ZrVTi2Si4 (Pmmm) by optB88-vdW → theoretical bandgap energy 0.00 eV
Ba3Mg3In2Ga (No. 189), +3% biaxial strain in the (11-20) plane by DFT (LDA) → theoretical bandgap energy 0.00 eV
C4O2Se4 (No. 14), on the lattice of C4O2S4 by HSE06+D3 → theoretical bandgap energy 3.41 eV
Sn2Zn2SeTe3 (No. 156) by r2SCANh → theoretical bandgap energy 1.17 eV
K2CdTiO4 (No. 82), +2.25% shear strain between [001] and [110] by GW (G₀W₀@r2SCAN) → theoretical bandgap energy 4.66 eV
HfZrMo4O16 (No. 5), at 5 GPa by B3PW91 → theoretical bandgap energy 4.68 eV
Ag8Pb (No. 139) by SOGGA11 → theoretical bandgap energy 0.00 eV
Zr2RuPt3Si4 (No. 115), at 15 GPa by DFT-HSE06 → theoretical bandgap energy 0.00 eV
Sr2Pt3LiSn4 (No. 115) by DFT-r2SCAN → theoretical bandgap energy 0.00 eV
Be8ZrTa3 (No. 69) by DFT-HSE06 → theoretical bandgap energy 0.00 eV
ZnS2C2Te6F6 (No. 148) by HSE06+D3(BJ) → theoretical bandgap energy 0.28 eV
Ge3SeTe2 (No. 164) by DFT-HSE06 → theoretical bandgap energy 0.53 eV
C2H6Br2SSe (No. 14), at 0.5 GPa by r2SCAN+D3(BJ)-ATM → theoretical bandgap energy 2.53 eV
Li2InBS4 (No. 40) by DFT-PBEsol → theoretical bandgap energy 1.30 eV
zircon-type ScVO4 (I41/amd) by MS-PBEl → theoretical bandgap energy 3.07 eV; vs lab value: optical gap = 3.49 eV (77 K, lowest band of the luminescence excitation spectrum)
Zn4SSe3 (No. 25) by DFT-HSE06 → theoretical bandgap energy 2.48 eV